Experimentally, Nd2O3 (P321) has a volume of 15.35 Å³/atom (diffraction). r²SCAN predicts that A-type Nd2O3 has a volume of 15 Å³/atom. HSE06 predicts that tetragonal Li2CaTi2N4 (space group I41/acd, tetragonal) has a computed least direct gap of 3.49 eV. r²SCAN gives tetragonal FeCu3 (space group P4/mmm, tetragonal) a formation energy of 0.2 eV/atom. r²SCAN gives Zr2CS MAX phase a net magnetic moment of 0.0 μB/atom.